Simulation summary

crystal  symmetry  system  measured  theory  remark  result
Al3 B4 N7  No. 160  -  -  WC  -  calculated largest gap near EF 3.011 eV; calculated energy gap between occupied and unoccupied states 3.011 eV
O5 Ta2  No. 65  neutral carbon interstitial, 28-atom cell  undoped O5 Ta2 (phase not stated): band gap 3.85 eV (crystalline)  HSE06  -  calculated largest gap near EF 3.063 eV; calculated energy gap between occupied and unoccupied states 3.063 eV
Ac1 Hg1 I1 O6  No. 149  neutral copper interstitial, 27-atom cell  -  PBEsol  doubtful  calculated largest gap near EF 0.865 eV
Pt1 S10 Sn4  No. 164  neutral sulfur vacancy (site 2 of 5), 45-atom cell  -  HSE06+D3(BJ)  -  calculated largest gap near EF 1.468 eV; calculated energy gap between occupied and unoccupied states 1.468 eV
Al2 As1 Ga2 Sb3  No. 25  neutral antisite arsenic on the gallium sublattice (next to 2 As and 2 Sb), 32-atom cell  -  CAM-B3LYP  -  calculated largest gap near EF 2.788 eV; calculated energy gap between occupied and unoccupied states 2.788 eV
Al8 As5 P1 Sb2  No. 6  neutral antimony vacancy (site 2 of 2), 64-atom cell  -  optB88-vdW  doubtful  calculated largest gap near EF 0.444 eV
Ruddlesden-Popper Ba2ZrO4  No. 139  -  -  HSE06  -  calculated largest gap near EF 4.620 eV; calculated energy gap between occupied and unoccupied states 4.620 eV
B1 Ga3 In1 P5  No. 160  -  -  HSEsol  -  calculated largest gap near EF 0.863 eV; calculated energy gap between occupied and unoccupied states 0.863 eV
Cd5 S1 Te5 Zn1  No. 25  neutral cadmium vacancy (site 2 of 5), 24-atom cell  -  HISS  -  calculated largest gap near EF 1.472 eV; calculated energy gap between occupied and unoccupied states 0.000 eV
Ga2SeS  -  sheet  -  sX-LDA  -  calculated largest gap near EF 2.537 eV; calculated energy gap between occupied and unoccupied states 2.537 eV
scheelite-type BaWO4  -  iron atom occupying a tungsten lattice site, 1 in 4  -  PBEsol  doubtful  calculated largest gap near EF 1.215 eV
Al3 Ca3 O14 Si2 Ta1  No. 150  cadmium atom occupying an aluminum lattice site, 1 in 9  -  RS-DDH  -  calculated largest gap near EF 5.027 eV; calculated energy gap between occupied and unoccupied states 2.414 eV; total spin moment ms of the cell 1 μB; maximum local spin moment 0.342 μB
O5 V1 Y2  No. 15  sulfur atom occupying an oxygen lattice site (site 2 of 5), 1 in 20  -  r²SCAN  doubtful  calculated largest gap near EF 2.001 eV
MgSiO3 post-perovskite  Cmcm  Ir substituting for Mg, 1 in 6  undoped MgSiO3 (enstatite, Pbca): band gap 8.8 eV (300 K, normal-incidence specular reflectance)  PBEsol  doubtful  calculated largest gap near EF 1.274 eV
Al2 As3 In1  No. 156  germanium atom occupying an arsenic lattice site (site 2 of 6), 1 in 24  -  PBEsol  doubtful: the moment doesn't fit the electron count, so bands are partly filled on this k-mesh  calculated largest gap near EF 0.692 eV; calculated energy gap between occupied and unoccupied states 0.000 eV
Cr1 H6 Rb3  No. 225  neutral rubidium vacancy (12-fold site), 40-atom cell  -  DD-r2SCANH  doubtful  calculated largest gap near EF 2.439 eV
Mg3Cd3Se4Te2  P3m1  -  -  B3LYP  -  calculated largest gap near EF 1.718 eV; calculated energy gap between occupied and unoccupied states 1.718 eV
WMoSe2Te2  P-3m1  -  -  HSE06  -  calculated largest gap near EF 1.135 eV; calculated energy gap between occupied and unoccupied states 1.135 eV
Al5 As5 In2 P2  No. 8  mercury atom occupying an indium lattice site (next to 4 As), 1 in 6  -  HSE06  -  calculated largest gap near EF 1.338 eV; calculated energy gap between occupied and unoccupied states 0.000 eV
Cs2 Sn1 Te4 Zn1  No. 121  lead atom occupying a tin lattice site, 1 in 4  -  DD-PBE0  -  calculated largest gap near EF 1.467 eV; calculated energy gap between occupied and unoccupied states 1.467 eV
PtGeS2Se  C2/m  P substituting for S (2-fold site), 12.5% P  -  Hartree-Fock  doubtful  calculated largest gap near EF 7.755 eV
wurtzite-derived Zn3MoN4  -  gallium atom occupying a zinc lattice site (site 2 of 2), 1 in 12  -  PBEsol  doubtful: the moment doesn't fit the electron count, so bands are partly filled on this k-mesh  calculated largest gap near EF 2.066 eV; calculated energy gap between occupied and unoccupied states 0.000 eV
Cs2 Ge1 Sb2  No. 15  lead atom occupying a germanium lattice site, 1 in 6  -  TPSSh  -  calculated largest gap near EF 0.879 eV; calculated energy gap between occupied and unoccupied states 0.879 eV
Sn4GeS4Se6  P3m1  -  -  LAK  -  calculated largest gap near EF 0.510 eV; calculated energy gap between occupied and unoccupied states 0.510 eV
zircon-type LuVO4  I41/amd  Ge substituting for V, 1 in 6  undoped LuVO4 (I41/amd): band gap 3.79 eV (normal-incidence reflectance maximum)  HSE06  -  calculated largest gap near EF 3.880 eV; calculated energy gap between occupied and unoccupied states 0.649 eV; total spin moment ms of the cell 1 μB; maximum local spin moment 0.207 μB
Zr3S2Se4  P3m1  P substituting for S (site 2 of 2), 12.5% P  -  r2SCAN+D3(BJ)  -  calculated largest gap near EF 0.411 eV; calculated energy gap between occupied and unoccupied states 0.000 eV
K2NiF4-type Ca2SiO4  I4/mmm  -  -  AK13  -  calculated largest gap near EF 5.724 eV; calculated energy gap between occupied and unoccupied states 5.724 eV
S6 Se2 Sn3 V1  No. 8  neutral copper interstitial, 24-atom cell  -  HSE06  -  calculated largest gap near EF 0.683 eV; calculated energy gap between occupied and unoccupied states 0.000 eV; total spin moment ms of the cell 3 μB; maximum local spin moment 1.762 μB
Cu2MoCl6  -  neutral Cl vacancy in a sheet, 36-atom cell  -  HISS  -  calculated largest gap near EF 0.912 eV; calculated energy gap between occupied and unoccupied states 0.865 eV; total spin moment ms of the cell 9 μB; maximum local spin moment 2.190 μB
chalcopyrite CdSnAs2  -  cobalt atom occupying a tin lattice site, 1 in 8  undoped CdSnAs2 (I-42d): band gap 0.26 eV  HISS  -  calculated largest gap near EF 0.338 eV; calculated energy gap between occupied and unoccupied states 0.000 eV; total spin moment ms of the cell 1 μB; maximum local spin moment 2.166 μB
Hf2 O8 Si1 Ti1  No. 119  -  -  HSEsol  -  calculated largest gap near EF 5.409 eV; calculated energy gap between occupied and unoccupied states 5.409 eV
Be1 Se2 Te1 Zn2  No. 156  -  -  HSE06  -  calculated largest gap near EF 2.370 eV; calculated energy gap between occupied and unoccupied states 2.370 eV